{"compound": "WTe2", "system": "sheet, -1.5% biaxial strain in its plane", "method": "DFT (PBEsol)", "density of states N(E) averaged over approximately EF ± 0.2 eV [states/eV per atom]": 0.186, "E(ε) − E(0) [meV/atom]": 7.755, "mean in-plane stress (σxx + σyy)/2 (negative in compression) [N/m]": -2.247}
{"compound": "Te3MoO12", "space_group": "P4mm", "system": "on the lattice of W3MoO12", "method": "HSE06 hybrid DFT", "theoretical E_gap [eV]": 0.74}
{"compound": "Os2Hf Laves phase", "method": "r2SCAN+rVV10", "density of states N(E) averaged over approximately EF ± 0.4 eV [states/eV per atom]": 0.826}
{"compound": "ordered Hf0.25Zr0.75S2", "space_group": "P-4m2", "method": "r2SCAN+D3(BJ)", "remark": "without LO-TO splitting", "highest phonon wavenumber at q = 0 (without LO–TO splitting) [1/cm]": 388}
{"compound": "ordered In0.25Ga0.75P", "space_group": "P-4m2", "method": "GFN1-xTB (tight binding)", "volume [Å³ per atom]": 23.2}
{"compound": "Sn2LaNaO6", "space_group": "Fm-3m", "system": "at 2.5 GPa", "method": "r2SCAN0", "theoretical minimum direct energy gap [eV]": 4.967}
{"compound": "Ta2O5 (tantalum(V) oxide)", "space_group": "Cmmm", "system": "+0.8% uniaxial strain along [010]", "method": "PW91", "E(ε) − E(0) [meV/atom]": 0.610, "σ (uniaxial, tension positive) [GPa]": 1.902}
{"compound": "Nb2Zr", "space_group": "Fd-3m", "method": "DFT (PBEsol)", "ν (Hill average)": 0.406, "longitudinal sound speed in the polycrystalline material [km s⁻¹]": 4.912, "vt (polycrystal) [km s⁻¹]": 1.953, "Debye temperature (elastic) [K]": 244.7}
{"compound": "YH3O3", "space_group": "P63", "method": "DFT (PBEsol)", "remark": "without LO-TO splitting", "highest phonon wavenumber at q = 0 (without LO–TO splitting) [1/cm]": 3600}
{"compound": "PbSiGe2", "space_group": "Pm", "system": "P1 order with 67% unlike pairs", "method": "r2SCAN meta-GGA", "volume [Å³ per atom]": 26.0}
{"compound": "AuAsP2S7", "space_group": "C2", "method": "DFT (PBE)", "remark": "doubtful: it includes the strain energy of another functional's geometry", "E_f [eV per atom]": -0.04}
{"compound": "Ga7P6As", "space_group": "R3m", "method": "GFN1-xTB (tight binding)", "remark": "without LO-TO splitting", "highest phonon wavenumber at q = 0 (without LO–TO splitting) [1/cm]": 343}
{"compound": "K4AgAuSbAs", "space_group": "Cm", "method": "SevenNet-0 (machine-learned potential)", "E_f [eV per atom]": -0.48}
{"compound": "ScInO3", "space_group": "P63/mmc", "system": "+1.5% biaxial strain in the (0001) plane, other dimensions held", "method": "DFT (PBEsol)", "E(ε) − E(0) [meV/atom]": 6.899, "average in-plane stress (tensile positive) [GPa]": 6.098}
{"compound": "Pd3Fe", "space_group": "C2/m", "method": "PET-OMat-S (machine-learned potential)", "B0 [GPa]": 139, "measured": "Pd3Fe (atomically ordered cubic (Cu3Au type), Pm-3m): bulk modulus 188 GPa (single crystal, high-pressure single-crystal neutron diffraction)"}
{"compound": "ZrFe2SrO6", "space_group": "P4/mmm", "system": "at 8 GPa", "method": "DFT (PBEsol)", "relative volume variation [%]": -4.257}
{"compound": "ordered W0.25Mo0.75N", "space_group": "P63mc", "system": "at 5 GPa", "method": "WC", "density of states N(E) averaged over approximately EF ± 0.4 eV [states/eV per atom]": 0.396}
{"compound": "ZrS2 (zirconium(IV) sulfide)", "space_group": "P-3m1", "method": "PBE+D3(BJ)", "remark": "without LO-TO splitting", "highest phonon wavenumber at q = 0 (without LO–TO splitting) [1/cm]": 324, "measured": "highest zone-centre phonon 335 cm⁻¹ (Raman at room temperature)"}
{"compound": "rock-salt rubidium chloride", "space_group": "Fm-3m", "method": "DFT-LDA", "conduction-band effective mass [m0]": 0.38, "measured": "electron mass 1 m_e (polaron mass, low magnetic field, approximate, cyclotron resonance)"}
{"compound": "K3ClI2", "space_group": "P-3m1", "system": "-2.4% biaxial strain in the (11-20) plane", "method": "DFT (PBEsol)", "volume [Å³ per atom]": 37.4}
{"compound": "Hf2Ti2MoN5", "space_group": "R3m", "method": "SevenNet-0 (machine-learned potential)", "remark": "without LO-TO splitting", "highest phonon wavenumber at q = 0 (without LO–TO splitting) [1/cm]": 539}
{"compound": "TaGe2", "space_group": "P6222", "method": "DFT (PBE)", "density of states N(E) averaged over approximately EF ± 0.2 eV [states/eV per atom]": 0.383, "E − E(MoSi2-type) [meV/atom]": -44.71}
{"compound": "Nb2TaC3", "space_group": "Cmmm", "system": "on the lattice of TaNb2N3", "method": "DFT (PBEsol)", "mean nearest-neighbour (NN) spacing [Å]": 2.182, "mean bond length between the C site and its 6 nearest neighbours [Å]": 2.189}
{"compound": "ordered GeS0.25Se0.5Te0.25", "space_group": "C2/m", "method": "PET-OMAD-S (machine-learned potential)", "volume [Å³ per atom]": 21.9}
{"compound": "Pd2PSb2I", "space_group": "P21", "method": "PET-OMat-S (machine-learned potential)", "B0 [GPa]": 78}
{"compound": "CdSbSnI", "space_group": "Pmmn", "system": "at 2 GPa", "method": "r2SCAN meta-GGA", "density of states N(E) averaged over approximately EF ± 0.2 eV [states/eV per atom]": 0.338}
{"compound": "Sb2S3", "system": "sheet", "method": "PBE0@PBE", "theoretical E_gap [eV]": 2.41}
{"compound": "ordered Ta0.5Nb0.5Ru", "space_group": "P4/mmm", "system": "-2.4% biaxial strain in the (001) plane", "method": "PET-OMat-S (machine-learned potential)", "remark": "without LO-TO splitting", "highest phonon wavenumber at q = 0 (without LO–TO splitting) [1/cm]": 194}
{"compound": "rock-salt PbTe", "space_group": "Fm-3m", "method": "DFT (PBEsol)", "longitudinal sound speed in the polycrystalline material [km s⁻¹]": 3.133, "vt (polycrystal) [km s⁻¹]": 1.818, "Debye temperature (elastic) [K]": 186.9, "measured": "longitudinal speed of sound 2910 m/s (300 K, ultrasonic pulse-echo), transverse speed of sound 1610 m/s (rock-salt, ultrasonic), Debye temperature 168 K (rocksalt, single crystal, calorimetric, thermal relaxation calorimetry)"}
{"compound": "γ′-Co3W", "method": "r2SCAN meta-GGA", "density of states N(E) averaged over approximately EF ± 0.2 eV [states/eV per atom]": 0.344, "mean carrier speed at the Fermi energy [10⁵ m/s]": 3.320, "spin polarization near the Fermi level [%]": -32.40, "largest local spin magnetic moment μ_spin [Bohr magnetons]": 0.458}
{"compound": "ZrSc2O5", "space_group": "Cmc21", "method": "DFT (PBE)", "conduction-band effective mass [m0]": 1.70}
{"compound": "NiPt2Co", "space_group": "P3m1", "method": "PET-OMat-S (machine-learned potential)", "volume [Å³ per atom]": 13.6}